Experimentally, CuAlO2 (rhombohedral delafossite, R-3m) has a highest zone-centre phonon of 767.2 cm⁻¹ (Raman spectroscopy).
Task: estimate the DFT (PBEsol) result for 2H-CuAlO2 (remark: without LO-TO splitting).
Answer: highest zone-center phonon frequency 834 cm⁻¹

Task: estimate the PET-MAD-S 1.6 (machine-learned potential) result for SiGe5Sb8 (Pm) (remark: without LO-TO splitting).
Answer: highest zone-center phonon frequency 343 cm⁻¹

Q: What does DFT (PBEsol) give for a 2D sheet of TaTe2 (remark: without LO-TO splitting)?
A: The highest zone-center phonon frequency is 228 cm⁻¹.

Task: estimate the MACE-MPA-0 (machine-learned potential) result for BaPbZr2O6 (I4mm, #107) (remark: without LO-TO splitting).
Answer: highest zone-center phonon frequency 757 cm⁻¹

Q: What does PBE+D3(BJ) give for 4H-CdI2 (remark: without LO-TO splitting)?
A: The highest zone-center phonon frequency is 145 cm⁻¹.

Task: estimate the DFT (PBEsol) result for WB4 (Immm, #71) (remark: without LO-TO splitting).
Answer: highest zone-center phonon frequency 865 cm⁻¹

Q: What does GFN1-xTB (tight binding) give for PbGe9 (Imm2, #44) (remark: without LO-TO splitting)?
A: The highest zone-center phonon frequency is 224 cm⁻¹.

Q: What does PET-OMat-S (machine-learned potential) give for BePr3PTe4 (P-43m, #215) (remark: without LO-TO splitting)?
A: The highest zone-center phonon frequency is 505 cm⁻¹.

Task: estimate the DFT (PBE) result for HCdOCl (P63mc) (+1.2% uniaxial strain along [11-20]) (remark: without LO-TO splitting).
Answer: highest zone-center phonon frequency 3645 cm⁻¹

Q: What does DFT (PBEsol) give for AgO (P4_2/mmc, #131) (+1.6% biaxial strain in the (001) plane, other dimensions held) (remark: without LO-TO splitting)?
A: The highest zone-center phonon frequency is 451 cm⁻¹.

Task: estimate the PET-OMAD-S (machine-learned potential) result for TaNb2CN2 (P-6m2, #187) (remark: without LO-TO splitting).
Answer: highest zone-center phonon frequency 658 cm⁻¹

Task: estimate the PET-OMat-S (machine-learned potential) result for PdPtSi2 (P2_1/m, #11) (remark: without LO-TO splitting).
Answer: highest zone-center phonon frequency 386 cm⁻¹

In experiments on Si0.75Ge0.25 (diamond-type random alloy, Fd-3m), the highest zone-centre phonon is 502 cm⁻¹ (film, 300 K, Raman scattering).
Task: estimate the Tersoff (force field) result for GeSi3 (Pmc21) (+2.25% shear strain between [001] and [100]) (remark: without LO-TO splitting).
Answer: highest zone-center phonon frequency 524 cm⁻¹

Task: estimate the rigid-ion Morse (force field) result for Li4SiO4 (Cmcm, #63) (remark: without LO-TO splitting).
Answer: highest zone-center phonon frequency 911 cm⁻¹

Task: estimate the DFT (LDA) result for a 2D sheet of NbS2 (remark: without LO-TO splitting).
Answer: highest zone-center phonon frequency 407 cm⁻¹

Q: What does DFT (PBEsol) give for GaAlAsP (Pmm2, #25) (at 1.5 GPa) (remark: without LO-TO splitting)?
A: The highest zone-center phonon frequency is 433 cm⁻¹.

Q: What does SevenNet-l3i5+D3(BJ) (machine-learned potential) give for In2Ga3N5 (R3m, #160) (remark: without LO-TO splitting)?
A: The highest zone-center phonon frequency is 662 cm⁻¹.

Q: What does PET-OMAD-S (machine-learned potential) give for Tc2Al (I4/mmm, #139) (-2.25% uniaxial strain along [001]) (remark: without LO-TO splitting)?
A: The highest zone-center phonon frequency is 358 cm⁻¹.

Task: estimate the CHGNet 0.3.0 (machine-learned potential) result for ReO3-type WO3 (remark: without LO-TO splitting).
Answer: highest zone-center phonon frequency 506 cm⁻¹

As measured, unstrained NaNO2 (ferroelectric, Imm2) has a highest zone-centre phonon of 1320 cm⁻¹ (298 K, nu1 internal mode, A1; only TO frequencies listed).
Task: estimate the DFT (PBEsol) result for ferroelectric NaNO2 (+0.8% uniaxial strain along [001]) (remark: without LO-TO splitting).
Answer: highest zone-center phonon frequency 1342 cm⁻¹

Task: estimate the SevenNet-l3i5 (machine-learned potential) result for MnCdSb2S2 (Pm, #6) (remark: without LO-TO splitting).
Answer: highest zone-center phonon frequency 279 cm⁻¹

Q: What does DFT (r2SCAN) give for perovskite CsCdF3 (remark: without LO-TO splitting)?
A: The highest zone-center phonon frequency is 375 cm⁻¹.

In experiments on GaSe0.5S0.5 (alloy, layered hexagonal, P63/mmc), the highest zone-centre phonon is 340 cm⁻¹ (Raman spectroscopy).
Task: estimate the PET-OMAD-S+D3(BJ) (machine-learned potential) result for Ga2SeS (R3m, #160) (remark: without LO-TO splitting).
Answer: highest zone-center phonon frequency 338 cm⁻¹

Q: What does GFN1-xTB (tight binding) give for TiSi3C4 (P3m1) (remark: without LO-TO splitting)?
A: The highest zone-center phonon frequency is 779 cm⁻¹.

Task: estimate the Stillinger-Weber (force field) result for HgZnS2 (P63mc) (+1.6% uniaxial strain along [11-20]) (remark: without LO-TO splitting).
Answer: highest zone-center phonon frequency 449 cm⁻¹

Q: What does PET-MAD-S 1.6 (machine-learned potential) give for InSrN (P4_2/mmc, #131) (remark: without LO-TO splitting)?
A: The highest zone-center phonon frequency is 560 cm⁻¹.

Experimentally, Si0.5Ge0.5 (diamond-type random alloy, Fd-3m) has a highest zone-centre phonon of 490 cm⁻¹ (film, 300 K, Raman scattering).
Q: What does MACE-MPA-0 (machine-learned potential) give for SiGe (Pmna) (+4.5% shear strain between [100] and [010]) (remark: without LO-TO splitting)?
A: The highest zone-center phonon frequency is 419 cm⁻¹.

Task: estimate the SevenNet-l3i5 (machine-learned potential) result for Rh3Cu3Ni2 (R-3m, #166) (remark: without LO-TO splitting).
Answer: highest zone-center phonon frequency 209 cm⁻¹

Q: What does PET-MAD-S 1.6 (machine-learned potential) give for Sc3YBN5 (R3m, #160) (remark: without LO-TO splitting)?
A: The highest zone-center phonon frequency is 664 cm⁻¹.

Task: estimate the PET-OMat-S (machine-learned potential) result for Cd3ZnS4 (P-43m, #215) (+1% biaxial strain in the (001) plane, other dimensions held) (remark: without LO-TO splitting).
Answer: highest zone-center phonon frequency 273 cm⁻¹

Q: What does MACE-MPA-0 (machine-learned potential) give for Bi2RuFeO6 (R3, #146) (remark: doubtful: the cell's symmetry or starting geometry may have kept it from a lower structure; without LO-TO splitting)?
A: The highest zone-center phonon frequency is 394 cm⁻¹.

Q: What does PET-OMat-S (machine-learned potential) give for TiWO5 (Pmc2_1, #26) (remark: without LO-TO splitting)?
A: The highest zone-center phonon frequency is 998 cm⁻¹.